SrTiO3 (#160), on the lattice of BaTiO3 / WC / computed smallest direct gap: 3.345 eV [observed: unstrained SrTiO3 (cubic perovskite): smallest direct gap = 3.75 eV (Γ-Γ)]
TiSi2O6 (#21) / RPBE / computed smallest direct gap: 4.021 eV
Sr2SnZrO6 (#123) / HSE06@PBE / computed smallest direct gap: 4.769 eV
MgZrCSe (#156) / vdW-DF / computed smallest direct gap: 1.179 eV
BaAlGeH (#156), -1.5% uniaxial strain along [0001] / GW (G0W0 from PBE) / computed smallest direct gap: 1.431 eV
ordered KTa0.5Nb0.5O3 (#99) / GW (G0W0 from PBE) / computed smallest direct gap: 3.576 eV
ScInO3 (R32), on the lattice of ScGaO3 / PBEsol / computed smallest direct gap: 3.852 eV
ordered InTe0.5S0.5 (#69), +2% biaxial strain in the (100) plane / r2SCAN / computed smallest direct gap: 0.268 eV
HP3-SiS2, +0.8% biaxial strain in the (001) plane / HSE06@PBE / computed smallest direct gap: 4.459 eV
MoSSe (#8), at 2 GPa / PBE+D3(BJ) / computed smallest direct gap: 1.125 eV
rock-salt CaO (Fm-3m) / HSE06 / computed smallest direct gap: 5.748 eV [observed: smallest direct gap = 6.88 eV (NaCl type, single crystal, 2 K, direct gap at X point)]
Cd2Zn2PbGeO8 (Pmm2), +4.5% shear strain between [100] and [010] / HSE06@PBE / computed smallest direct gap: 1.481 eV
ordered TiNCl0.5Br0.5 (#25) / optB88-vdW / computed smallest direct gap: 0.647 eV
BAlN2 (#187) / GW (G0W0 from PBEsol) / computed smallest direct gap: 4.203 eV
chalcopyrite ZnSiAs2 (I-42d) / r2SCAN / computed smallest direct gap: 1.427 eV [observed: smallest direct gap = 2.13 eV (chalcopyrite, 300 K, A transition, pseudodirect material)]
TaSbO5 (#107), at 4.5 GPa / HSE06@PBE / computed smallest direct gap: 3.889 eV
geikielite (MgTiO3) (#148) / HSE06 / computed smallest direct gap: 5.458 eV [observed: band gap = 3.7 eV (298 K)]
Cd3ZnSe4 (Pm), +2.4% uniaxial strain along [100], other dimensions held / HSE06@PBE / computed smallest direct gap: 1.373 eV
TlBiSe2 (R-3m), at 1.5 GPa / HSE06 / computed smallest direct gap: 0.460 eV
ordered In0.5Ga1.5O3 (#8) / PBE / computed smallest direct gap: 1.915 eV [observed: In0.5Ga1.5O3 (alloy, monoclinic beta-Ga2O3 type (dominant), C2/m): band gap = 4.55 eV (film)]
LuCl3, sheet / HSE06 / computed smallest direct gap: 6.858 eV
Mg6ZnO7 (#166), +1% uniaxial strain along [11-20] / HSE06+D4 / computed smallest direct gap: 5.341 eV
zinc-blende AlP, -1.6% biaxial strain in the (001) plane / GW (G0W0 from PBE) / computed smallest direct gap: 4.079 eV [observed: unstrained AlP (zincblende, F-43m): smallest direct gap = 3.63 eV (4 K, optical)]
ordered W0.5Mo0.5Se0.75Te1.25 (#156), -1.6% biaxial strain in the (0001) plane / LDA / computed smallest direct gap: 0.438 eV
AlGaO3 (#161), +2% biaxial strain in the (11-20) plane / HSE06@PBE / computed smallest direct gap: 5.399 eV [observed: AlGaO3 (alloy, R-3c): band gap = 6.45 eV (film, XPS energy-loss onset)]
AgCoO2 (#166), +1.5% uniaxial strain along [0001], other dimensions held / r2SCAN / computed smallest direct gap: 1.219 eV
ordered MoSe1.75Te0.25 (#8) / HSE06@PBE / computed smallest direct gap: 1.532 eV
SnGeTe2 (Cm), +2.25% biaxial strain in the (001) plane / RPBE+SOC (remark: doubtful: the gap is so narrow that the bands may be crossed or inverted) / computed smallest direct gap: 0.232 eV
rutile TiO2, +1.2% biaxial strain in the (110) plane / HSEsol / computed smallest direct gap: 3.183 eV [observed: unstrained TiO2 (rutile, P42/mnm): smallest direct gap = 3.2 eV]
SiCO4 (#4), +2.4% biaxial strain in the (001) plane / WC / computed smallest direct gap: 5.863 eV
ordered Ga0.5Al0.5Sb0.25P0.25As0.5 (#39), -4.5% biaxial strain in the (010) plane / HSE06 / computed smallest direct gap: 0.732 eV
KLaTi2O6 (#225) / GW (G0W0 from PBEsol) / computed smallest direct gap: 3.268 eV